Compound, Symmetry, System, Theory, Remark, Result, observed
Ca₂PI, R3̄m, -0.8% equibiaxial strain in (112̄0), DFT (PBEsol), doubtful, mean electron effective mass 0.42 electron masses, -
Hf2ZrTiN4, I4/mmm, -, PET-OMat-S (machine-learned potential), -, shear modulus (Hill average) 136.4 GPa; Young's modulus (Hill average) 346.7 GPa; elastic constant C11 506.3 GPa; elastic constant C12 126.7 GPa; elastic constant C13 122.8 GPa; elastic constant C33 512.2 GPa, -
B2 TaMo, -, in the WMo lattice, DFT (PBE), -, bulk modulus 284 GPa, -
CuSn₃, P4/mmm, -, DFT (r2SCAN), doubtful, mean Fermi velocity 11.22 10⁵ m/s, -
MgZn₂Se₂Te, P3m1, -, DFT (PBE), -, calculated band gap 0.82 eV, -
ordered Ge₀.₇₅Si₀.₂₅, P4̄m2, "+4.5% [001] uniaxial strain, lateral dimensions fixed", hybrid DFT (HSE06), -, calculated smallest direct gap 1.032 eV, -
beta-HgS, F-43m, -, DFT (PBEsol), -, volume 25.5 Å³ per atom, volume = 25.05 Å³/atom (diffraction)
Sc₂InN₃, P3̄m1, -, DFT (PBEsol), without LO-TO splitting, highest zone-center phonon frequency 615 cm⁻¹, -